1. NaInTaCl6 in P-31c: r2SCAN+rVV10 spontaneous magnetization 0.046 T
2. Fe3Pd4 intermetallic in C2/m, #12: DFT-r2SCAN spontaneous magnetization 1.26 T, spin polarization P at the Fermi energy -55 %
3. Ce2NSCl2 in Pmc21, #26: r2SCAN+rVV10 spontaneous magnetization 0.095 T, spin polarization P at the Fermi energy 100 %
4. FeNiPd4 in Cmmm: DFT-r2SCAN spontaneous magnetization 0.78 T, spin polarization P at the Fermi energy -62 %
5. BaSc(AsO4)2 in C2/m, #12: DFT-r2SCAN spontaneous magnetization 0.061 T
6. KPuO(PO4) in C2/c, #15: r2SCAN+U spontaneous magnetization 0.38 T
7. TlNpSnBr6 (thallium neptunium tin bromide) in P-31c, #163: r2SCAN+U spontaneous magnetization 0.13 T
8. Ba2CoIr3O12 (barium cobalt iridium oxide) in C2/m, #12: r2SCAN+U spontaneous magnetization 0.048 T, spin polarization P at the Fermi energy -4 %
9. U4Os7Ge6 in Im-3m: DFT-r2SCAN spontaneous magnetization 0.29 T, spin polarization P at the Fermi energy 63 %
10. Rb4U3PuSe8 (rubidium uranium plutonium selenide) in R-3m, #166: r2SCAN+rVV10 spontaneous magnetization 0.32 T, spin polarization P at the Fermi energy 100 %
11. La2MgNi16 in R3m: DFT-r2SCAN spontaneous magnetization 0.33 T, spin polarization P at the Fermi energy -67 %
12. Cs2PuCl6 (cesium plutonium chloride) in P-3m1, #164: r2SCAN+rVV10 spontaneous magnetization 0.16 T
13. HfTiP (hafnium titanium phosphide) in Pnma, #62: DFT-r2SCAN spontaneous magnetization 0.049 T, spin polarization P at the Fermi energy -36 %
14. La7C3I10 in P-1, #2: r2SCAN+rVV10 spontaneous magnetization 0.006 T, spin polarization P at the Fermi energy 12 %
15. K2Mn3(SO4)3(OH)2·2H2O in Cmc21, #36: r2SCAN+U spontaneous magnetization 0.17 T
16. Fe2VO4 (iron vanadium oxide) in C2/m, #12: r2SCAN+U spontaneous magnetization 0.15 T; vs lab value: Fe2VO4 (cubic inverse spinel, Fd-3m): saturation moment per atom 0.1043 μB (powder, 77 K, magnetometry)
17. Tl3UF7 (thallium uranium fluoride) in Cm, #8: r2SCAN+U spontaneous magnetization 0.10 T
18. FeRhIr4 intermetallic in Pmmm, #47: DFT-r2SCAN spontaneous magnetization 0.35 T, spin polarization P at the Fermi energy -4 %
19. CuMn5(PO4)6 in P1, #1: r2SCAN+U spontaneous magnetization 0.49 T, spin polarization P at the Fermi energy 100 %
20. KLi2UCl6 (potassium lithium uranium chloride) in C2/c, #15: r2SCAN+U spontaneous magnetization 0.11 T
21. Np2Ir3Zn intermetallic in R-3m, #166: DFT-r2SCAN spontaneous magnetization 0.79 T, spin polarization P at the Fermi energy 44 %
22. Zr6Zn6N in Fd-3m: DFT-r2SCAN spontaneous magnetization 0.060 T, spin polarization P at the Fermi energy 17 %
23. CaPu2B10O19 in C2, #5: r2SCAN+U spontaneous magnetization 0.36 T
24. VFeCoIr intermetallic in Pmmm, #47: DFT-r2SCAN spontaneous magnetization 0.64 T, spin polarization P at the Fermi energy -77 %